When silicon(IV) selenide (SiSe₂) (space group P6₂22, #180) is calculated with GGA-PBE, the ΔEf is -0.2 eV atom⁻¹. As measured, SiSe2 (Ibam) has a formation enthalpy of -180 kJ/mol (298 K, thermochemical tables).

We ran r²SCAN on InBiF₄ (indium bismuth fluoride) (space group Cmmm, #65) and found that its ΔEf is -2.2 eV atom⁻¹.

We ran r²SCAN on a two-dimensional (2D) nanosheet of ordered AlSe₀.₅S₀.₅ (-0.75% in-plane biaxial strain) and found that its E_vac − E_CBM is 4.0 eV.

When alpha-elemental tin (space group Fd3̄m, #227) is calculated with B3PW91, the computed VBM–CBM gap is 0.0 eV. Experiment gives it a band gap of 0.0 eV (α, 0 K).

When Sn2ZrNbO6 (space group R3m) is calculated with GGA-PBE, the computed VBM–CBM gap is 0.0 eV.

We ran Stillinger-Weber (force field) on ZnHg₆SeTe₆ (space group R3m, #160) and found that its stiffness matrix element C44 is 14.35 GPa.

We ran GGA-PBEsol on MgBe2As2 (space group P-3m1) and found that its frequency of the lowest Γ-point optical mode (negative values denote imaginary frequencies) is 96.86 cm-1.

When GeBi₃SbTe₇ (space group P3m1, #156) (under biaxial strain of +1.2% in the (0001) plane) is calculated with GLLB-SC, the computed VBM–CBM gap is 0.8 eV.

When hcp elemental magnesium (under biaxial strain of -1.6% in the (112̄0) plane) is calculated with vdW-DF-cx, the cell volume per atom is 22 Å³ per atom. As measured, unstrained Mg (P63/mmc) has a volume of 23.79 Å³/atom (diffraction).

We ran WC on LaFeZn2 (space group P4/mmm) (remark: not the ground state; doubtful) and found that its electronic density of states near the Fermi level (within about 0.2 eV) is 1.155 states/eV per atom.

We ran GGA-PBEsol on ordered GaTe₀.₅S₀.₅ (space group Ima2, #46) and found that its computed VBM–CBM gap is 0.0 eV.

We ran PBE+D3(BJ) on tungsten(IV) sulfide (WS₂) (space group P6₃/mmc, #194) (under uniaxial strain of +3% in the [11̄00] direction) and found that its computed Eg^dir is 1.685 eV. In experiments on unstrained WS2 (P63/mmc), the smallest direct gap is 1.97 eV (spectroscopic ellipsometry).

We ran GGA-PBE on intermetallic Ni₃Al₄ (space group C2/m, #12) (under uniaxial strain of +1% in the [001] direction) and found that its first-shell Ni bond distance (max.) is 2.520 Å and its mean transverse normal strain is -0.528 %.

We ran LDA on RuPt₂NiSi₄ (ruthenium platinum nickel silicide) (space group Pm, #6) and found that its cell volume per atom is 14 Å³ per atom.

We ran PET-OMat-S (machine-learned potential) on ordered Hg₀.₅Zn₀.₅S₀.₅Te₀.₅ (space group R3m, #160) and found that its stiffness matrix element C44 is 15.39 GPa.

When TaW₂Mo₃N₆ (tantalum tungsten molybdenum nitride) (space group P3m1, #156) is calculated with PET-OMAD-S (machine-learned potential), the stiffness matrix element C44 is 42.87 GPa.